VCr2O6 (P-421m) by DFT (PBEsol) => net magnetic moment μ 0.56 μB/atom
cubic Cs3Sb (Fm-3m), at 2 GPa by DFT (PBEsol) => mean atomic volume 40.8 Å³ per atom
MoCo (P4/mmm) by DFT (r2SCAN) => net magnetic moment μ 0.78 μB/atom
Tl3SbS3 (R3m), +1.5% [11-20] uniaxial strain by DFT (r2SCAN) => E_strained − E_unstrained 0.420 meV atom⁻¹, uniaxial tensile stress (negative in compression) 0.292 GPa
Pb3S2Se (I4/mmm) by DFT (PBE) => computed direct band gap 0.254 eV
W3ZrSSe7 (P3m1) by PBE+D3(BJ) => mean atomic volume 20.5 Å³ per atom
TaNbV2O10 (Pm), -1.2% biaxial strain parallel to (100) by DFT (PBEsol) => ε(0) 27.6
TiO2 (P3221) by SevenNet-0+D3(BJ) (machine-learned potential) => mean atomic volume 16.8 Å³ per atom; vs measured: TiO2 (P42/mnm): volume = 10.41 Å³/atom (diffraction)
Mo2NbS5Se, sheet by DFT (PBE) => near-Fermi-level density of states (DOS, window half-width ≈ 0.2 eV) 0.360 states/eV per atom
AlB5P6 (P-62m) by rVV10 => formation energy from the elements 0.03 eV atom⁻¹
MgZn4O8 (F-43m) by revPBE (remark: doubtful: it includes the strain energy of another functional's geometry) => formation energy from the elements -0.63 eV atom⁻¹
LiPt6Pd (P4/mmm), -3% [001] uniaxial strain, lateral dimensions fixed by PW91 => near-Fermi-level density of states (DOS, window half-width ≈ 0.2 eV) 0.998 states/eV per atom
14H-SiC (P3m1), +1.6% [1-100] uniaxial strain by GFN1-xTB (tight binding) => computed direct band gap 2.860 eV; vs measured: unstrained SiC (cubic, F-43m): smallest direct gap = 6.0 eV (300 K)
InS (P63/mmc) by PET-OMat-S (machine-learned potential) => mean atomic volume 23.5 Å³ per atom; vs measured: InS (Pnnm): volume = 23.29 Å³/atom (diffraction)
Pt5HgP (P4/mmm), +3.6% biaxial strain parallel to (001), zero out-of-plane strain by optB88-vdW => computed electronic band gap 0.00 eV
InCu3O2 (Pmma) by DFT (PBE) => mean atomic volume 16.2 Å³ per atom